Relaxed structures from a DFT study of N on O's site in Dy2O3 (Ia-3)

They can include metastable forms and reference structures, such as a clean host or a free molecule. Learned potentials proposed many of the starting structures, and made any amorphous part.

A periodic cell (Dy32NO47, charge +5), relaxed in r2SCAN with forces of up to 0.15 eV/Å left:
80
Lattice="0 0 -10.5989 0 10.5989 0 10.5989 0 0" pbc="T T T"
Dy 5.306 5.338 -10.589
Dy 7.966 7.622 -10.586
Dy 2.694 8.26 -10.569
Dy 5.296 0.009 -10.527
Dy 7.872 2.416 -10.505
Dy 0.015 5.335 -10.515
Dy 0.143 10.582 -10.456
O 3.784 1.383 -9.579
O 6.814 3.963 -9.552
O 9.154 9.279 -9.582
O 1.496 6.7 -9.541
O 9.554 1.526 -9.321
O 1.07 3.803 -9.231
O 6.361 6.815 -9.231
O 4.244 9.127 -9.223
O 6.673 1.095 -9.097
O 3.931 4.274 -9.117
O 9.229 6.366 -9.085
O 1.377 9.599 -9.032
Dy 5.31 2.708 -8.306
Dy 0.003 7.916 -8.298
Dy 3.039 0.016 -7.959
Dy 8.256 0.016 -7.989
Dy 2.338 5.332 -7.954
Dy 7.618 5.316 -7.949
Dy 0.009 2.704 -7.624
Dy 5.279 7.943 -7.646
O 9.23 4.247 -6.796
O 3.937 6.363 -6.78
O 6.654 9.558 -6.82
O 1.443 1.112 -6.71
O 4.321 1.521 -6.72
O 6.357 3.815 -6.673
O 1.062 6.844 -6.666
O 9.524 9.063 -6.659
O 1.491 3.963 -6.354
O 6.806 6.684 -6.368
O 9.174 1.312 -6.331
O 3.784 9.252 -6.35
Dy 0.11 10.459 -5.618
Dy 2.867 2.452 -5.479
Dy 0.006 5.349 -5.358
Dy 7.857 8.215 -5.397
Dy 5.277 10.594 -5.361
Dy 7.951 2.977 -5.323
Dy 5.334 5.33 -5.303
Dy 2.688 7.624 -5.312
O 6.712 1.377 -4.264
O 3.858 3.978 -4.272
O 9.145 6.817 -4.198
O 1.438 9.301 -4.223
O 9.665 3.779 -3.966
O 3.753 1.139 -3.879
O 4.287 6.832 -3.931
O 6.384 9.101 -3.95
O 6.727 4.253 -3.82
O 1.411 6.325 -3.801
O 9.378 9.896 -3.519
N 10.006 0.311 -3.029
Dy 5.285 2.725 -3.008
Dy 0.144 7.793 -2.907
Dy 3.067 5.343 -2.652
Dy 8.291 5.337 -2.663
Dy 2.425 10.511 -2.582
Dy 7.243 10.596 -2.634
Dy 0.102 2.963 -2.254
Dy 5.32 7.895 -2.29
O 9.418 0.795 -1.998
O 1.418 4.393 -1.465
O 6.714 6.34 -1.495
O 3.978 9.565 -1.494
O 6.394 1.529 -1.358
O 4.277 3.832 -1.379
O 9.584 6.76 -1.351
O 1.448 1.431 -1.25
O 1.067 9.119 -1.328
O 9.169 3.838 -1.086
O 3.837 6.705 -1.039
O 6.765 9.233 -1.02
Dy 2.691 3.022 -0.003

A periodic cell (Dy32NO47, charge +4, atomic moments summing to 0.8 μB), relaxed in r2SCAN with forces of up to 0.36 eV/Å left:
80
Lattice="0 0 -10.5989 0 10.5989 0 10.5989 0 0" pbc="T T T"
Dy 7.963 7.624 -10.591
Dy 2.695 8.259 -10.563
Dy 5.295 0.012 -10.55
Dy 7.882 2.398 -10.53
Dy 0.023 5.335 -10.537
Dy 0.113 10.576 -10.508
O 3.789 1.387 -9.569
O 6.823 3.954 -9.562
O 9.147 9.267 -9.573
O 1.499 6.694 -9.54
O 9.558 1.522 -9.323
O 1.067 3.804 -9.233
O 6.359 6.812 -9.233
O 4.254 9.138 -9.217
O 6.676 1.09 -9.108
O 3.938 4.276 -9.119
O 9.235 6.364 -9.092
O 1.378 9.598 -9.052
Dy 5.311 2.704 -8.312
Dy 0.009 7.929 -8.297
Dy 3.02 0.013 -7.958
Dy 8.26 0.016 -7.993
Dy 2.336 5.327 -7.954
Dy 7.621 5.318 -7.953
Dy 0.009 2.695 -7.621
Dy 5.285 7.95 -7.642
O 9.233 4.251 -6.8
O 3.944 6.361 -6.789
O 6.658 9.565 -6.813
O 1.423 1.103 -6.667
O 4.32 1.521 -6.719
O 6.356 3.821 -6.678
O 1.062 6.837 -6.673
O 9.533 9.078 -6.646
O 9.145 1.334 -6.36
O 1.494 3.96 -6.356
O 6.815 6.692 -6.365
O 3.793 9.251 -6.357
Dy 2.864 2.446 -5.481
Dy 0.049 10.491 -5.532
Dy 7.87 8.229 -5.378
Dy 7.948 2.982 -5.322
Dy 5.334 5.335 -5.304
Dy 0.012 5.351 -5.347
Dy 2.68 7.626 -5.312
Dy 5.276 10.588 -5.346
O 6.707 1.383 -4.271
O 3.854 3.983 -4.273
O 9.135 6.794 -4.21
O 1.469 9.288 -4.246
O 9.658 3.784 -3.964
O 3.744 1.142 -3.873
O 4.285 6.832 -3.932
O 6.39 9.107 -3.945
O 6.722 4.256 -3.817
O 1.404 6.345 -3.808
O 9.395 9.853 -3.511
N 10.072 0.345 -3.022
Dy 5.285 2.716 -3.006
Dy 0.116 7.845 -2.914
Dy 3.045 5.346 -2.654
Dy 8.297 5.338 -2.663
Dy 7.333 0.007 -2.645
Dy 2.393 10.504 -2.583
Dy 0.047 2.894 -2.252
Dy 5.321 7.912 -2.295
O 9.419 0.812 -1.923
O 1.402 4.351 -1.485
O 6.712 6.345 -1.499
O 3.967 9.565 -1.498
O 6.395 1.526 -1.37
O 4.272 3.832 -1.382
O 9.578 6.769 -1.355
O 1.096 9.083 -1.314
O 1.481 1.425 -1.214
O 9.158 3.856 -1.08
O 3.839 6.699 -1.041
O 6.77 9.238 -1.026
Dy 2.683 3.017 -0.009
Dy 5.308 5.333 0.001

A periodic cell (Dy32NO47, charge +5), relaxed in r2SCAN with forces of up to 0.27 eV/Å left:
80
Lattice="0 0 -10.5989 0 10.5989 0 10.5989 0 0" pbc="T T T"
Dy 2.717 2.986 -10.59
Dy -0.001 5.333 -10.558
Dy 7.944 7.627 -10.57
Dy 2.713 8.278 -10.593
Dy 5.346 10.57 -10.592
O 3.821 1.357 -9.578
O 6.834 3.915 -9.592
O 1.527 6.695 -9.605
O 9.129 9.216 -9.545
O 9.581 1.482 -9.249
O 3.969 4.254 -9.156
O 6.359 6.765 -9.23
O 4.277 9.099 -9.217
O 6.712 1.024 -9.129
O 9.256 6.334 -9.066
O 1.388 9.575 -9.084
O 1.14 3.845 -9.038
Dy 5.345 2.64 -8.376
Dy 0.02 7.955 -8.345
Dy 2.445 5.453 -8.14
Dy 7.61 5.299 -7.987
Dy 3.026 10.575 -7.976
Dy 8.259 10.55 -7.987
Dy 10.534 2.56 -7.682
Dy 5.329 7.932 -7.626
O 3.962 6.334 -6.777
O 6.695 9.528 -6.787
O 1.439 1.184 -6.667
O 4.418 1.442 -6.731
O 6.312 3.798 -6.713
O 9.278 4.202 -6.727
O 1.118 6.733 -6.746
O 9.595 9.016 -6.668
O 9.119 1.308 -6.351
O 6.853 6.657 -6.355
O 3.805 9.212 -6.357
Dy 3.008 2.246 -5.409
Dy 7.772 2.881 -5.441
Dy 10.421 5.67 -5.439
Dy 10.569 10.434 -5.424
O 0.983 3.567 -5.262
Dy 5.358 5.35 -5.289
Dy 2.7 7.612 -5.298
Dy 7.904 8.289 -5.282
Dy 5.332 10.493 -5.304
N 0.25 2.865 -4.502
O 6.745 1.332 -4.273
O 3.836 3.945 -4.332
O 9.03 6.67 -4.177
O 1.517 9.309 -4.238
O 9.803 3.512 -4.089
O 3.817 1.073 -3.85
O 1.292 6.342 -3.873
O 4.241 6.787 -3.92
O 6.357 9.072 -3.915
O 6.817 4.18 -3.835
O 9.271 9.575 -3.835
Dy 5.337 2.65 -2.973
Dy 0.004 7.975 -2.93
Dy 2.969 5.307 -2.658
Dy 7.614 10.576 -2.652
Dy 8.221 5.371 -2.55
Dy 2.433 10.463 -2.562
Dy 5.323 7.92 -2.305
Dy 10.586 2.631 -2.001
O 9.241 1.014 -1.471
O 6.69 6.342 -1.496
O 3.977 9.522 -1.494
O 6.348 1.478 -1.393
O 4.244 3.805 -1.416
O 1.367 4.241 -1.419
O 1.1 9.076 -1.351
O 9.561 6.791 -1.329
O 1.518 1.353 -1.154
O 9.132 3.912 -1.074
O 3.812 6.649 -1.057
O 6.82 9.213 -1.052
Dy 7.913 2.271 -0.009
Dy 5.324 5.287 -0.03
Dy 0.013 10.527 0.001

A periodic cell (Dy32NO47, charge +5), relaxed in r2SCAN with forces of up to 0.43 eV/Å left:
80
Lattice="0 0 -10.5989 0 10.5989 0 10.5989 0 0" pbc="T T T"
Dy 7.908 2.288 -10.581
Dy 0.016 5.351 -10.589
Dy 2.688 8.25 -10.563
Dy 0.034 10.545 -10.576
O 3.787 1.366 -9.593
O 6.798 3.922 -9.584
O 9.103 9.186 -9.626
O 1.495 6.671 -9.549
O 1.052 3.788 -9.258
O 6.654 1.027 -9.154
O 6.348 6.788 -9.229
O 4.262 9.126 -9.224
O 3.911 4.262 -9.138
O 9.235 6.311 -9.088
O 1.367 9.566 -9.061
O 9.5 1.416 -9.041
Dy 5.28 2.652 -8.38
Dy 0.004 7.927 -8.357
Dy 8.176 10.421 -8.155
Dy 2.365 5.337 -7.99
Dy 7.59 5.308 -7.989
Dy 3.01 10.588 -7.98
Dy 0.101 2.715 -7.683
Dy 5.293 7.954 -7.63
O 3.921 6.369 -6.794
O 9.493 9.133 -6.756
O 6.655 9.559 -6.777
O 4.304 1.508 -6.717
O 6.194 3.861 -6.738
O 9.185 4.081 -6.74
O 1.033 6.897 -6.678
O 1.349 1.088 -6.645
O 1.5 3.992 -6.37
O 6.811 6.673 -6.363
O 3.776 9.239 -6.354
Dy 2.85 2.421 -5.464
Dy 0.168 10.196 -5.452
Dy 7.609 3.064 -5.399
Dy 0.041 5.466 -5.443
O 9.604 1.659 -5.263
Dy 5.277 5.397 -5.304
Dy 2.711 7.608 -5.29
Dy 7.909 8.269 -5.296
Dy 5.264 10.548 -5.299
N 10.289 2.31 -4.422
O 6.771 1.363 -4.331
O 3.848 3.97 -4.27
O 9.091 6.58 -4.245
O 1.575 9.23 -4.182
O 9.769 3.445 -4.104
O 1.344 6.322 -3.852
O 4.258 6.826 -3.918
O 6.368 9.115 -3.925
O 9.316 9.539 -3.875
O 3.75 1.126 -3.845
O 6.749 4.234 -3.848
Dy 5.265 2.649 -2.978
Dy 0.009 7.905 -2.935
Dy 2.998 5.328 -2.655
Dy 7.646 10.587 -2.662
Dy 8.218 5.377 -2.579
Dy 2.427 10.474 -2.541
Dy 5.322 7.947 -2.309
Dy 0.024 2.672 -1.99
O 1.386 4.274 -1.474
O 6.671 6.34 -1.512
O 3.958 9.524 -1.49
O 9.257 1.043 -1.427
O 6.37 1.485 -1.419
O 4.269 3.816 -1.4
O 9.531 6.782 -1.365
O 1.069 9.071 -1.326
O 1.514 1.358 -1.129
O 9.119 3.915 -1.095
O 3.815 6.675 -1.051
O 6.822 9.232 -1.064
Dy 2.715 3.008 -0.021
Dy 5.285 5.31 -0.006
Dy 7.92 7.592 -0.013
Dy 5.307 10.594 -0.028

A periodic cell (Dy64NO95, charge +5), relaxed in r2SCAN:
160
Lattice="-10.5989 -10.5989 0 -10.5989 0 -10.5989 0 -10.5989 -10.5989" pbc="T T T"
O -12.116 -11.972 -20.126
O -14.864 -14.408 -19.839
O -17.271 -16.935 -19.709
Dy -13.598 -15.893 -18.55
Dy -12.956 -10.594 -18.585
Dy -15.949 -13.258 -18.249
Dy -10.602 -7.927 -18.206
O -17.275 -14.854 -17.393
O -14.554 -11.672 -17.415
O -16.879 -19.694 -17.307
O -14.878 -17.371 -17.272
O -9.161 -9.514 -17.272
O -11.683 -12.161 -17.237
O -19.691 -17.265 -16.955
O -14.413 -14.529 -16.963
O -12.029 -9.315 -16.882
Dy -10.505 -10.759 -16.199
Dy -18.328 -18.77 -16.074
Dy -13.369 -12.997 -15.993
Dy -13.274 -18.21 -15.902
Dy -15.902 -15.878 -15.887
Dy -18.566 -13.578 -15.901
O -17.379 -17.228 -14.86
O -14.439 -9.248 -14.877
O -14.467 -19.819 -14.847
O -12.062 -14.363 -14.806
O -9.168 -11.921 -14.817
O -11.521 -6.892 -14.564
O -11.669 -17.345 -14.542
O -16.944 -14.371 -14.523
O -14.827 -12.129 -14.54
O -6.875 -9.478 -14.459
O -14.539 -16.934 -14.39
O -19.837 -14.859 -14.411
O -9.204 -14.88 -14.397
O -11.841 -11.313 -14.111
Dy -15.91 -18.525 -13.575
N -11.213 -10.295 -13.618
Dy -10.476 -13.422 -13.515
Dy -18.188 -15.843 -13.256
Dy -2.997 -10.596 -13.251
Dy -12.924 -5.286 -13.265
Dy -12.919 -15.892 -13.238
Dy -8.193 -10.712 -13.178
Dy -13.974 -10.627 -13.236
Dy -10.614 -18.54 -12.924
Dy -15.941 -13.29 -12.868
Dy -5.268 -13.283 -12.93
Dy -10.517 -7.673 -12.834
O -11.807 -9.818 -12.58
O -11.987 -20.142 -12.092
O -9.234 -16.935 -12.093
O -14.525 -14.842 -12.079
O -6.662 -11.683 -12.104
O -17.263 -11.619 -12.085
O -9.203 -6.237 -12.064
O -11.624 -14.418 -11.952
O -20.168 -12.099 -11.953
O -14.801 -9.084 -11.957
O -4.286 -9.105 -11.972
O -6.361 -6.767 -11.978
O -11.662 -3.846 -11.966
O -9.546 -12.097 -11.941
O -9.158 -9.195 -11.849
O -12.119 -17.264 -11.654
O -6.789 -14.538 -11.656
O -3.809 -11.98 -11.656
O -12.049 -6.782 -11.675
O -17.401 -14.501 -11.631
O -14.459 -11.977 -11.605
Dy -10.62 -21.18 -10.606
Dy -7.967 -18.213 -10.609
Dy -10.616 -15.937 -10.577
Dy -5.324 -15.885 -10.608
Dy -13.247 -13.599 -10.585
Dy -7.916 -12.975 -10.569
Dy -18.57 -12.895 -10.598
Dy -5.281 -10.604 -10.595
Dy -2.664 -8.281 -10.608
Dy -7.915 -7.588 -10.595
Dy -5.296 -5.295 -10.585
Dy -13.261 -2.986 -10.603
Dy -10.47 -10.655 -10.457
Dy -15.953 -10.606 -10.535
Dy -13.344 -8.216 -10.496
Dy -10.593 -5.246 -10.542
O -9.114 -14.532 -9.553
O -12.053 -11.94 -9.611
O -6.837 -9.24 -9.597
O -14.394 -6.655 -9.556
O -3.823 -6.672 -9.553
O -17.407 -9.224 -9.537
O -9.12 -3.916 -9.541
O -11.643 -9.09 -9.356
O -9.555 -17.411 -9.215
O -14.853 -14.397 -9.222
O -16.964 -12.082 -9.209
O -6.369 -12.104 -9.242
O -1.072 -9.101 -9.196
O -9.556 -6.802 -9.247
O -11.986 -14.85 -9.092
O -9.22 -11.657 -9.089
O -3.952 -9.56 -9.1
O -14.534 -9.521 -9.103
O -6.69 -6.353 -9.113
O -11.982 -4.258 -9.099
O -9.255 -1.017 -9.042
Dy -10.621 -13.282 -8.275
Dy -15.905 -7.917 -8.302
Dy -5.308 -7.942 -8.294
Dy -10.605 -2.673 -8.313
Dy -8.286 -15.886 -7.964
Dy -18.19 -10.621 -7.963
Dy -12.924 -10.608 -7.953
Dy -7.611 -10.581 -7.943
Dy -8.29 -5.304 -7.942
Dy -2.998 -5.314 -7.948
Dy -10.611 -7.938 -7.622
Dy -5.296 -2.668 -7.608
O -14.546 -11.634 -6.802
O -9.249 -9.545 -6.826
O -1.376 -6.385 -6.796
O -11.989 -6.331 -6.801
O -6.681 -4.257 -6.784
O -9.56 -14.403 -6.679
O -11.674 -12.097 -6.696
O -6.365 -9.107 -6.687
O -4.244 -6.829 -6.671
O -9.555 -3.775 -6.662
O -6.815 -11.968 -6.366
O -12.122 -9.22 -6.395
O -3.812 -3.935 -6.351
O -9.138 -6.661 -6.349
O -6.822 -1.366 -6.328
Dy -5.356 -10.588 -5.367
Dy -10.592 -15.873 -5.328
Dy -13.253 -12.917 -5.303
Dy -10.617 -10.602 -5.306
Dy -7.976 -8.288 -5.302
Dy -2.643 -7.642 -5.317
Dy -10.617 -5.301 -5.331
Dy -5.285 -5.311 -5.314
Dy -7.917 -3.009 -5.315
Dy -5.287 -0.03 -5.303
O -9.125 -11.97 -4.253
O -6.782 -6.686 -4.262
O -1.516 -3.963 -4.253
O -9.57 -9.101 -3.942
O -6.342 -3.821 -3.933
O -4.274 -1.494 -3.939
O -11.988 -11.655 -3.814
O -6.662 -9.566 -3.811
O -3.882 -6.378 -3.83
Dy -10.61 -13.247 -2.984
Dy -5.328 -7.914 -3.024
Dy -8.307 -10.594 -2.653
Dy -7.589 -5.335 -2.647
O -3.917 -4.287 -1.513
O -6.333 -6.814 -1.376
O -9.125 -9.221 -1.05

A periodic cell (Dy64NO95, charge +4, atomic moments summing to 0.8 μB), relaxed in r2SCAN with forces of up to 0.12 eV/Å left:
160
Lattice="-10.5989 -10.5989 0 -10.5989 0 -10.5989 0 -10.5989 -10.5989" pbc="T T T"
O -12.115 -11.976 -20.125
O -14.864 -14.413 -19.836
O -17.271 -16.94 -19.708
Dy -13.597 -15.895 -18.551
Dy -12.955 -10.593 -18.581
Dy -15.941 -13.255 -18.241
Dy -10.609 -7.934 -18.201
O -17.274 -14.855 -17.395
O -14.551 -11.669 -17.41
O -16.886 -19.696 -17.307
O -14.879 -17.374 -17.274
O -11.675 -12.144 -17.225
O -9.183 -9.524 -17.24
O -19.696 -17.267 -16.953
O -14.405 -14.526 -16.958
O -12.058 -9.294 -16.911
Dy -18.34 -18.779 -16.067
Dy -10.563 -10.729 -16.117
Dy -13.354 -12.984 -15.972
Dy -13.276 -18.211 -15.903
Dy -15.901 -15.875 -15.887
Dy -18.565 -13.579 -15.902
O -17.38 -17.229 -14.864
O -14.446 -9.243 -14.878
O -14.471 -19.822 -14.849
O -12.074 -14.395 -14.811
O -9.14 -11.933 -14.836
O -11.534 -6.875 -14.555
O -11.672 -17.358 -14.539
O -16.948 -14.375 -14.524
O -14.822 -12.122 -14.533
O -6.876 -9.482 -14.455
O -14.542 -16.939 -14.391
O -19.839 -14.855 -14.411
O -9.213 -14.873 -14.398
O -11.825 -11.37 -14.105
Dy -15.917 -18.529 -13.576
N -11.153 -10.272 -13.614
Dy -10.505 -13.379 -13.516
Dy -18.2 -15.853 -13.256
Dy -3.002 -10.597 -13.252
Dy -12.921 -5.288 -13.268
Dy -12.921 -15.893 -13.24
Dy -8.219 -10.722 -13.175
Dy -13.889 -10.62 -13.243
Dy -10.616 -18.541 -12.92
Dy -15.937 -13.278 -12.873
Dy -5.275 -13.282 -12.924
Dy -10.566 -7.739 -12.836
O -11.804 -9.818 -12.502
O -11.991 -20.146 -12.094
O -9.237 -16.94 -12.091
O -14.532 -14.846 -12.084
O -6.658 -11.68 -12.104
O -17.278 -11.626 -12.086
O -9.222 -6.275 -12.084
O -11.633 -14.419 -11.953
O -20.175 -12.098 -11.958
O -14.805 -9.092 -11.965
O -4.286 -9.104 -11.974
O -6.364 -6.769 -11.979
O -11.66 -3.84 -11.969
O -9.514 -12.137 -11.926
O -9.13 -9.2 -11.817
O -12.118 -17.267 -11.653
O -6.784 -14.545 -11.653
O -3.806 -11.981 -11.655
O -12.06 -6.77 -11.672
O -17.409 -14.506 -11.634
O -14.46 -11.974 -11.613
Dy -7.969 -18.215 -10.607
Dy -10.618 -15.932 -10.579
Dy -5.319 -15.894 -10.611
Dy -13.254 -13.596 -10.592
Dy -7.916 -12.977 -10.562
Dy -18.573 -12.894 -10.601
Dy -15.95 -10.607 -10.554
Dy -5.287 -10.606 -10.594
Dy -0.025 -10.585 -10.605
Dy -2.666 -8.281 -10.608
Dy -7.927 -7.598 -10.602
Dy -10.592 -5.257 -10.557
Dy -5.303 -5.295 -10.587
Dy -13.26 -2.992 -10.601
Dy -10.496 -10.663 -10.502
Dy -13.334 -8.237 -10.516
O -12.064 -11.952 -9.6
O -6.828 -9.238 -9.588
O -14.389 -6.668 -9.559
O -3.823 -6.671 -9.554
O -9.114 -14.542 -9.55
O -17.414 -9.227 -9.533
O -9.121 -3.916 -9.543
O -11.643 -9.1 -9.35
O -9.558 -17.414 -9.213
O -14.858 -14.397 -9.225
O -16.969 -12.082 -9.211
O -6.355 -12.098 -9.234
O -1.07 -9.1 -9.205
O -9.559 -6.802 -9.247
O -11.988 -14.851 -9.094
O -9.221 -11.661 -9.094
O -3.949 -9.556 -9.104
O -14.536 -9.531 -9.107
O -6.69 -6.352 -9.111
O -11.979 -4.26 -9.101
O -9.255 -1.019 -9.054
Dy -10.617 -13.277 -8.281
Dy -15.904 -7.925 -8.308
Dy -5.311 -7.943 -8.295
Dy -10.605 -2.668 -8.305
Dy -8.288 -15.89 -7.962
Dy -18.204 -10.623 -7.956
Dy -12.923 -10.61 -7.958
Dy -3.001 -5.309 -7.95
Dy -7.616 -10.587 -7.948
Dy -8.293 -5.305 -7.943
Dy -10.614 -7.942 -7.626
Dy -5.303 -2.666 -7.609
O -14.547 -11.634 -6.799
O -9.251 -9.546 -6.822
O -1.379 -6.379 -6.797
O -11.99 -6.336 -6.799
O -6.681 -4.26 -6.789
O -9.559 -14.404 -6.679
O -11.672 -12.098 -6.694
O -6.367 -9.105 -6.684
O -4.247 -6.823 -6.671
O -9.561 -3.785 -6.666
O -6.816 -11.97 -6.363
O -12.123 -9.222 -6.392
O -9.139 -6.665 -6.351
O -3.814 -3.933 -6.351
O -6.817 -1.371 -6.337
Dy -5.354 -10.59 -5.352
Dy -10.596 -15.875 -5.326
Dy -13.255 -12.914 -5.306
Dy -10.617 -10.601 -5.309
Dy -7.981 -8.288 -5.306
Dy -2.649 -7.638 -5.311
Dy -10.618 -5.298 -5.32
Dy -5.293 -5.309 -5.313
Dy -7.932 -3.008 -5.31
Dy -5.297 -0.035 -5.3
O -9.128 -11.97 -4.257
O -6.791 -6.683 -4.264
O -1.517 -3.956 -4.258
O -9.576 -9.1 -3.941
O -6.344 -3.82 -3.933
O -4.276 -1.496 -3.938
O -11.991 -11.652 -3.815
O -6.676 -9.565 -3.811
O -3.892 -6.371 -3.826
Dy -10.613 -13.246 -2.989
Dy -5.328 -7.925 -3.022
Dy -8.312 -10.594 -2.655
Dy -7.599 -5.328 -2.65
O -3.918 -4.284 -1.51
O -6.339 -6.817 -1.375
O -9.128 -9.225 -1.048

A periodic cell (Dy32NO47, charge +4, atomic moments summing to 0.8 μB), relaxed in r2SCAN with forces of up to 0.40 eV/Å left:
80
Lattice="0 0 -10.5989 0 10.5989 0 10.5989 0 0" pbc="T T T"
Dy 7.906 2.287 -10.573
Dy 0.006 5.325 -10.58
Dy 2.682 8.247 -10.566
Dy 0.033 10.557 -10.576
O 3.784 1.363 -9.593
O 6.789 3.918 -9.574
O 1.485 6.669 -9.558
O 9.098 9.19 -9.623
O 1.041 3.774 -9.245
O 6.341 6.789 -9.237
O 4.262 9.113 -9.23
O 6.643 1.021 -9.145
O 3.912 4.255 -9.141
O 9.227 6.328 -9.097
O 1.367 9.554 -9.075
O 9.494 1.417 -9.033
Dy 5.277 2.654 -8.356
Dy 0.006 7.925 -8.342
Dy 8.178 10.426 -8.146
Dy 2.357 5.331 -7.992
Dy 7.598 5.296 -7.976
Dy 3.002 10.589 -7.975
Dy 0.086 2.703 -7.636
Dy 5.29 7.943 -7.626
O 9.194 4.143 -6.778
O 3.922 6.359 -6.794
O 6.653 9.555 -6.78
O 1.384 1.056 -6.689
O 4.283 1.514 -6.706
O 6.253 3.825 -6.711
O 1.039 6.881 -6.682
O 9.495 9.152 -6.743
O 1.526 3.996 -6.395
O 6.805 6.67 -6.361
O 3.783 9.234 -6.356
Dy 2.798 2.408 -5.448
Dy 0.033 5.425 -5.422
Dy 0.117 10.272 -5.424
O 9.67 1.714 -5.322
Dy 7.714 3.058 -5.341
Dy 5.282 5.365 -5.31
Dy 2.698 7.609 -5.295
Dy 7.907 8.267 -5.291
Dy 5.263 10.561 -5.302
N 10.46 2.395 -4.473
O 6.757 1.368 -4.324
O 3.835 3.959 -4.271
O 9.091 6.587 -4.249
O 1.555 9.256 -4.196
O 9.818 3.549 -4.071
O 4.26 6.813 -3.925
O 6.356 9.113 -3.928
O 9.288 9.521 -3.852
O 3.753 1.116 -3.842
O 6.743 4.233 -3.833
O 1.353 6.341 -3.845
Dy 5.264 2.647 -2.986
Dy 0.003 7.907 -2.943
Dy 2.986 5.318 -2.656
Dy 7.637 10.595 -2.668
Dy 8.238 5.355 -2.588
Dy 2.42 10.477 -2.547
Dy 5.322 7.935 -2.314
Dy 10.577 2.666 -2.052
O 1.368 4.263 -1.478
O 6.679 6.329 -1.519
O 3.952 9.515 -1.495
O 9.235 1.033 -1.411
O 6.358 1.488 -1.41
O 4.254 3.809 -1.399
O 9.538 6.773 -1.368
O 1.064 9.072 -1.329
O 1.5 1.357 -1.153
O 9.101 3.911 -1.073
O 3.813 6.667 -1.054
O 6.814 9.229 -1.066
Dy 2.689 2.998 -0.023
Dy 5.288 5.299 -0.01
Dy 7.922 7.585 -0.018
Dy 5.298 10.59 -0.028

A periodic cell (Dy32NO47, charge +5), relaxed in HSE06 with forces of up to 0.16 eV/Å left:
80
Lattice="0 0 -10.5989 0 10.5989 0 10.5989 0 0" pbc="T T T"
Dy 2.693 3.022 -10.597
Dy 5.309 5.339 -10.587
Dy 7.967 7.618 -10.589
Dy 2.688 8.259 -10.561
Dy 5.297 0.003 -10.527
Dy 7.877 2.413 -10.512
Dy 0.003 5.312 -10.512
Dy 0.153 10.596 -10.445
O 3.78 1.378 -9.586
O 6.825 3.965 -9.561
O 9.153 9.283 -9.594
O 1.497 6.688 -9.545
O 9.553 1.536 -9.314
O 1.071 3.787 -9.227
O 6.359 6.823 -9.228
O 4.245 9.121 -9.218
O 6.673 1.089 -9.094
O 3.937 4.278 -9.113
O 9.227 6.358 -9.082
O 1.376 9.598 -9.015
Dy 5.313 2.709 -8.31
Dy 0 7.915 -8.31
Dy 3.044 0.02 -7.961
Dy 8.26 0.012 -7.986
Dy 2.338 5.327 -7.952
Dy 7.613 5.314 -7.946
Dy 0.012 2.691 -7.61
Dy 5.277 7.939 -7.637
O 9.228 4.246 -6.809
O 3.94 6.352 -6.783
O 6.646 9.565 -6.824
O 1.451 1.114 -6.712
O 4.327 1.524 -6.721
O 6.356 3.806 -6.674
O 1.06 6.855 -6.669
O 9.507 9.04 -6.668
O 6.809 6.68 -6.359
O 9.181 1.295 -6.314
O 1.49 3.969 -6.345
O 3.771 9.255 -6.343
Dy 0.136 10.426 -5.646
Dy 2.863 2.455 -5.485
Dy 10.592 5.36 -5.361
Dy 7.85 8.214 -5.394
Dy 5.27 10.593 -5.352
Dy 7.96 2.971 -5.317
Dy 5.338 5.321 -5.305
Dy 2.69 7.611 -5.31
O 6.713 1.376 -4.266
O 3.847 3.978 -4.267
O 9.141 6.83 -4.191
O 1.428 9.291 -4.213
O 9.664 3.779 -3.984
O 3.751 1.137 -3.872
O 4.293 6.832 -3.932
O 6.379 9.098 -3.946
O 6.724 4.249 -3.812
O 1.413 6.316 -3.805
O 9.393 9.972 -3.53
N 9.982 0.361 -3.044
Dy 5.279 2.718 -3.003
Dy 0.153 7.782 -2.891
Dy 3.073 5.345 -2.65
Dy 8.291 5.332 -2.66
Dy 2.418 10.51 -2.58
Dy 7.238 10.596 -2.632
Dy 0.126 2.98 -2.277
Dy 5.319 7.897 -2.29
O 9.425 0.837 -2.042
O 1.426 4.404 -1.456
O 6.712 6.337 -1.499
O 3.979 9.567 -1.501
O 6.391 1.53 -1.356
O 4.28 3.83 -1.373
O 1.44 1.438 -1.259
O 9.585 6.753 -1.343
O 1.061 9.121 -1.316
O 9.169 3.83 -1.099
O 3.832 6.708 -1.036
O 6.772 9.231 -1.015
